Within r²SCANh, α-quartz GeO2 (P3121, #152) is found to have a mean atomic volume of 14 A^3/atom. As measured, it has a volume of 13.53 Å³/atom (diffraction). Ni3Sn-type UPt3 was studied in r2SCAN, where its mean atomic volume equals 18 A^3/atom. When it is measured, the volume is 17.62 Å³/atom (diffraction). Within r²SCAN+rVV10, La3CoSn7 (Amm2, #38) is found to have a bulk modulus K of 68 GPa. Y2ReAl3 (R-3m) was studied in r2SCAN, where its bulk modulus K equals 112 GPa. Within r2SCAN, SrAs2O6 (P-31m) is found to have a hole self-trapping energy of 0.89 eV and a STH level depth of 2.20 eV. Nb3GaN (Cmcm) was studied in r2SCAN, where its bulk modulus K equals 220 GPa. Ra5Rh14B10 (Fmmm, #69) was studied in r2SCAN, where its modulus of rigidity equals 80 GPa and its modulus of elasticity equals 206 GPa. Within r²SCAN+rVV10, the (11-21) surface of EuZn5 (P6/mmm) is found to have a surface energy of 1.3 J/m^2.